## Zn2HgCd2Te5 (I-4m2, #119)
evGW0@r2SCAN results
calculated minimum direct band gap: 1.588 eV

## ZnCd6MgS8 (P-42m, #111), at 2 GPa
evGW0@r2SCAN results
calculated minimum direct band gap: 2.755 eV

## ilmenite-type SnZnO3 (R-3, #148), -1% uniaxial strain along [0001]
mBJ results
calculated minimum direct band gap: 3.410 eV
experimental value: unstrained SnZnO3 (R-3): optical gap 3.7 eV (at an unstated temperature, by optical absorption)

## NbGaO4 (P2/c, #13)
DFT-HSE06 results
calculated minimum direct band gap: 4.804 eV

## SnI4 (I-42m)
HSE06+D3 results
calculated minimum direct band gap: 3.034 eV
experimental value: SnI4 (Pa-3): optical gap 2.6 eV (film, UV-vis absorption)

## ZrZnF6 (P-31c, #163)
DFT-PBEsol results
calculated minimum direct band gap: 6.072 eV

## NbYPb2O6 (C2/m, #12), +1.6% biaxial strain in the (001) plane
DFT-HSE06 results
calculated minimum direct band gap: 3.265 eV
E_strained − E_unstrained: 4.402 meV atom⁻¹
mean in-plane stress σ∥ (positive = tensile): 3.160 GPa

## C7H5Br2NO2 (P-1, #2), -1% uniaxial strain along [010]
mBEEF results
calculated minimum direct band gap: 3.083 eV

## Zn2RaP2 (P-3m1, #164), on the lattice of RaCd2P2
TM results
remark: doubtful: the cell isn't fully relaxed
calculated minimum direct band gap: 0.476 eV

## HfIn2SiO7 (Cm, #8), +1.6% uniaxial strain along [001], other dimensions held
evGW@r2SCAN results
calculated minimum direct band gap: 5.442 eV

## BiSF (P63mc, #186), on the lattice of BiSeF
rev-vdW-DF2 results
calculated minimum direct band gap: 1.957 eV

## hexagonal Na2CO3, -1% biaxial strain in the (0001) plane
DFT-PBEsol results
calculated minimum direct band gap: 3.186 eV

## Ga8P4As3Sb (P3m1, #156), -1% uniaxial strain along [11-20]
DFT-HSE06 results
calculated minimum direct band gap: 0.374 eV

## PbK2Cl4 (C2/m, #12), +1.6% biaxial strain in the (001) plane
DFT-HSE06 results
calculated minimum direct band gap: 4.397 eV
E_strained − E_unstrained: 0.995 meV atom⁻¹
mean in-plane stress σ∥ (positive = tensile): 0.417 GPa

## NbTiSrNaO6 (F-43m, #216)
DFT-PBEsol results
calculated minimum direct band gap: 1.697 eV

## SiH4 (I-43m, #217)
r2SCAN0 results
calculated minimum direct band gap: 9.366 eV
median photon energy of the optical transitions: 10.91 eV

## Na2AlF5 (Immm), on the lattice of Ag2AlF5
DFT-PBEsol results
calculated minimum direct band gap: 6.436 eV

## B7N3P3As (Imm2, #44), +0.8% uniaxial strain along [001]
DFT-PBEsol results
calculated minimum direct band gap: 0.158 eV

## Y4SiO8 (C2/m, #12)
DFT-HSE06 results
calculated minimum direct band gap: 5.217 eV

## AlB6P7 (R3, #146)
SCAN results
calculated minimum direct band gap: 2.593 eV

## C5H5Br2N (Pca21, #29), at 4.5 GPa
HSE06+D3(BJ) results
calculated minimum direct band gap: 3.137 eV

## La2CaO4 (Cmcm, #63)
DFT-HSE06 results
calculated minimum direct band gap: 4.189 eV

## chalcopyrite-type SnZnP2, +1% biaxial strain in the (001) plane
B3LYP results
calculated minimum direct band gap: 1.832 eV
median photon energy of the optical transitions: 5.031 eV
experimental value: unstrained SnZnP2 (chalcopyrite, I-42d): band gap 1.6 eV

## Ag3CuS2 (I41/a), +1.6% biaxial strain in the (001) plane
DFT-HSE06 results
calculated minimum direct band gap: 2.056 eV
median photon energy of the optical transitions: 4.952 eV
experimental value: Ag3CuS2 (I41/amd): optical gap 1.05 eV (at room temperature, by diffuse reflectance, on a powder)